Calculated properties

Calculations on Nb3Ir [Pm-3n] with PBEsol+DMFT yield a calculated energy gap of 0.0 eV. Experimentally, it has a band gap of 0 eV (a metal, no gap).
With GFN1-xTB (tight binding), we obtain for tetragonal In4NP2As [No. 115] a B0 of 64 GPa.
Calculations on orthorhombic titanium zinc germanide (Ti2ZnGe3) [No. 38] (-1% isotropic strain within the (100) plane) with r2SCAN yield an average volume per atom of 15 Å³/atom.
Calculations on Ag7Cu [Fmmm] with EAM (force field) yield an average volume per atom of 17 Å³/atom.
Calculations on Pb3Ge2Se2Te3 [Imm2] with PBEsol (remark: without LO-TO splitting) yield a maximum zone-center phonon frequency (no LO-TO splitting) of 158 cm^-1.
Calculations on rhombohedral Sb2ScAlO6 [No. 160] with PET-MAD-S 1.6 (machine-learned potential) yield an average volume per atom of 13 Å³/atom.
Calculations on stannite Cu2CdSnS4 [I-42m] (at 6 GPa) with HSE06 yield a ΔV/V0 of -7.248 %.
Calculations on palmierite-type Ba3P2O8 with r²SCAN+D3(BJ)-ATM yield a calculated energy gap of 6.0 eV.